monoclinic Cd2Zn4S2TeSe3 in Cm, ε_[001] = -1%, uniaxial
functional: DFT-HSE06
calculated band gap: 1.8 eV

rhombohedral Hf2Ni3Cu3 in R32
functional: DFT-r2SCAN
density of states N(E) averaged over approximately E_F ± 0.2 eV: 0.427 states/eV per atom

tetragonal NbRhNi2 in P4/mmm
functional: DFT-HSE06
wavenumber of the lowest-lying optical phonon at the Brillouin zone centre (negative if imaginary): 129.7 cm⁻¹

TaV4Mo in Cmmm
functional: r2SCAN+rVV10
calculated band gap: 0.0 eV

CsCl-type TiAu, pressurized to 7.5 GPa
functional: AM05
density of states N(E) averaged over approximately E_F ± 0.2 eV: 1.645 states/eV per atom
average v_F: 2.773 10⁵ m/s
largest on-site spin moment: 0.000 Bohr magnetons
experiment: TiAu (Pmma): ordered moment = 0.15 μB (for Ti, at 2 K, by neutron diffraction, on a polycrystal)

hexagonal La2N in P6_3mc
functional: OFR2
density of states N(E) averaged over approximately E_F ± 0.2 eV: 0.974 states/eV per atom

monoclinic Cu2HfSSe2 in C2/m, ε_[010] = +1.2%, uniaxial
functional: BEEF-vdW
V/N: 21 Å³/atom

tetragonal CaCuO2 in P4/mmm, +1.8% [001]/[100] shear strain
functional: DFT-HSE06
density of states N(E) averaged over approximately E_F ± 0.2 eV: 0.139 states/eV per atom
strain energy: 0.431 meV atom⁻¹
shear stress τ: 0.643 GPa

rhombohedral ordered Sc3Mg0.5Zn0.5N in R32
functional: MS-PBEl
remark: doubtful: it includes the strain energy of another functional's geometry
E_form: -0.9 eV/atom

tetragonal Sc5MnPd4 in P4/mmm, ferromagnetic (001) planes stacked antiferromagnetically
functional: DFT-r2SCAN
density of states N(E) averaged over approximately E_F ± 0.4 eV: 0.764 states/eV per atom

rhombohedral Y4Zn3Ga in R-3m, +3.6% [1-100] uniaxial strain, lateral dimensions fixed
functional: DFT (LDA)
density of states N(E) averaged over approximately E_F ± 0.2 eV: 0.965 states/eV per atom

C6H8N2O2 in P21/c
functional: r2SCAN+D3(BJ)
unit-cell edge length b: 8.889 Å
c-axis lattice parameter: 8.803 Å
volumetric mass density: 1.533 g/cm³
mean NN distance: 1.163 Å
conventional unit cell angle β: 101.8 °
distance from N to its farthest first-shell neighbor: 1.371 Å
experiment: a = 3.997, b = 8.918, c = 8.925 Å (single crystal, 173 K, single-crystal X-ray diffraction, on the paper's own axes)

trigonal ordered NbPtSe2.5Te1.5 in P3m1
functional: r2SCAN+rVV10
V/N: 24 Å³/atom

orthorhombic MnCoSb3 in Cmmm
functional: r2SCAN+rVV10
density of states N(E) averaged over approximately E_F ± 0.2 eV: 0.479 states/eV per atom
spin polarization ratio near the Fermi energy: 5.58 %
largest on-site spin moment: 3.906 Bohr magnetons

Fe4CoGa2 in R-3m
functional: DFT-r2SCAN
remark: doubtful: it includes the strain energy of another functional's geometry
E_form: -0.1 eV/atom

Sc2MnCuGa4 in Amm2
functional: DFT-r2SCAN
remark: doubtful: it includes the strain energy of another functional's geometry
E_form: -0.5 eV/atom

tetragonal V5CoSi2 in P-4m2, ε_[110] = +3.6%, uniaxial
functional: DFT-r2SCAN
remark: doubtful
strain energy: 14.96 meV atom⁻¹

tetragonal Ir3RuCu2 in P4mm
functional: SevenNet-l3i5 (machine-learned potential)
elastic stiffness constant C44: 111.3 GPa
Poisson's ratio ν_H in the Hill approximation: 0.324
isotropic aggregate V_P: 4.212 km/s
speed of sound (shear waves, polycrystal): 2.151 km/s
θ_D from elastic constants: 298.6 K

monoclinic C4Cl6 in C2/m, pressurized to 6 GPa
functional: rVV10
remark: doubtful: two programs disagree under rVV10
m_e*: 1.63 m0

monoclinic Sc5Pb4 in C2/m
functional: DFT-PBEsol
θ_D from elastic constants: 235.1 K

trigonal SnW3S7Te in P3m1
functional: rVV10
V/N: 21 Å³/atom

HgZn3STe3 in R3m, +1.5% biaxial strain in the (0001) plane, other dimensions held
functional: DFT-HSE06
calculated direct band gap: 0.578 eV

tetragonal NICl6 in P-42_1m
functional: PBEsol+D3(BJ)
remark: doubtful
m_e*: 5.05 m0

trigonal Ca2Ni3CuGaSi in P3m1
functional: DFT-r2SCAN
elastic stiffness constant C33: 112.1 GPa
elastic stiffness constant C44: 18.86 GPa
Poisson's ratio ν_H in the Hill approximation: 0.286
isotropic aggregate V_P: 5.130 km/s
speed of sound (shear waves, polycrystal): 2.808 km/s
θ_D from elastic constants: 359.0 K

orthorhombic Li2HgGeS2Se2 in Fmm2, +2% (001) biaxial strain, out-of-plane dimension fixed
functional: DFT-r2SCAN
m_e*: 0.19 m0

monoclinic RbKAuP in P2_1/m
functional: DFT-PBEsol
m_e*: 0.29 m0

cubic Li2CdSi in F-43m
functional: DFT-r2SCAN
E_form: -0.3 eV/atom

orthorhombic HfSn2 in Cmcm
functional: optB88-vdW
remark: doubtful: it includes the strain energy of another functional's geometry
E_form: -0.1 eV/atom

Ge3Si8C in P3m1
functional: MACE-MPA-0 (machine-learned potential)
wavenumber of the lowest-lying optical phonon at the Brillouin zone centre (negative if imaginary): 52.56 cm⁻¹

FeGa2Al6 in P-62m, spins parallel
functional: DFT-r2SCAN
remark: doubtful
V/N: 16 Å³/atom

orthorhombic AgSn in Cmmm
functional: WC
remark: doubtful
density of states N(E) averaged over approximately E_F ± 0.2 eV: 0.423 states/eV per atom

AgAl4 in R-3m
functional: DFT-HSE06
remark: doubtful: it includes the strain energy of another functional's geometry
E_form: 0.0 eV/atom